Calculated properties

TaNbOs [I4mm]
functional: DFT (r2SCAN)
volume per atom: 16.6 Å³/atom

indium(I) bromide [Cmcm]
functional: r²SCAN+rVV10
volume per atom: 31.1 Å³/atom
observed: volume = 32.67 Å³/atom (diffraction)

boron phosphate [Cc]
functional: PBE0
volume per atom: 10.9 Å³/atom
observed: BPO4 (P3121): volume = 9.48 Å³/atom (diffraction)

UGeSe [P4/nmm]
functional: DFT (PBE)
volume per atom: 21.8 Å³/atom
observed: UGeSe (I4/mmm): volume = 21.87 Å³/atom (diffraction)

U3ScBi2Te3 [P63/mcm]
functional: r²SCAN+rVV10
volume per atom: 28.1 Å³/atom

Ni4La3CaO12 [Im-3]
functional: DFT (r2SCAN)
volume per atom: 10.9 Å³/atom

Cr3F7 [C2/m]
functional: r²SCAN+U
volume per atom: 13.6 Å³/atom

Co2VTi3B4 [Cmmm]
functional: DFT (r2SCAN)
volume per atom: 10.2 Å³/atom

BaCsI3 [Pnma]
functional: r²SCAN+rVV10
volume per atom: 47.6 Å³/atom

CoNa4O4 [P-1]
functional: DFT (r2SCAN)
volume per atom: 13.5 Å³/atom

Lu4La2Sr2O11 [P1]
functional: r²SCAN+rVV10
volume per atom: 15.5 Å³/atom

Ba2Se2O7 [P21/m]
functional: r²SCANh
volume per atom: 16.7 Å³/atom

VMg2N3 [Cmc21]
functional: DFT (r2SCAN)
volume per atom: 12.0 Å³/atom

IrKGe3 [I4mm]
functional: DFT (r2SCAN)
volume per atom: 20.5 Å³/atom

ordered In0.5Al0.5Se [I-4m2]
functional: DFT (r2SCAN)
volume per atom: 25.9 Å³/atom

CaTl4O3 [R3m]
functional: r²SCAN+rVV10
volume per atom: 20.3 Å³/atom

RhNiHfSi [P63mc]
functional: DFT (PBE)
volume per atom: 15.0 Å³/atom

Tl5Tm2Bi3Te10 [C2/m]
functional: r²SCAN+rVV10
volume per atom: 34.7 Å³/atom

NaPtBi [P213]
functional: DFT (r2SCAN)
volume per atom: 26.6 Å³/atom

(C2H7N)(C2N2S4) [P1]
functional: r²SCAN+D4
volume per atom: 14.6 Å³/atom

MnSnF6 [R-3]
functional: DFT (r2SCAN)
volume per atom: 14.4 Å³/atom
observed: volume = 14.93 Å³/atom (diffraction)

Cu2NaRbO4 [P21/m]
functional: r²SCAN+rVV10
volume per atom: 15.8 Å³/atom

Sc2Ir3Si5 [C2/c]
functional: DFT (r2SCAN)
volume per atom: 15.6 Å³/atom

ZnPdBaAs2 [I4/mmm]
functional: DFT (PBE)
volume per atom: 23.2 Å³/atom

BeZr5Sb3 [P63/mcm]
functional: DFT (r2SCAN)
volume per atom: 20.4 Å³/atom

Y6OsCdZn [Immm]
functional: DFT (r2SCAN)
volume per atom: 27.0 Å³/atom

Np2In5Ga [Pbam]
functional: DFT (r2SCAN)
volume per atom: 24.4 Å³/atom

AuTi2N MAX phase
functional: DFT (PBEsol)
volume per atom: 13.0 Å³/atom

Na3BiMg2O6 [C2/m]
functional: DFT (r2SCAN)
volume per atom: 11.3 Å³/atom

Be3Tl2S4 [Ibam]
functional: DFT (r2SCAN)
volume per atom: 19.4 Å³/atom

ZnSiTe3 [C2/m]
functional: r²SCAN+rVV10
volume per atom: 32.6 Å³/atom

PtBaSi [P213]
functional: DFT (r2SCAN)
volume per atom: 24.8 Å³/atom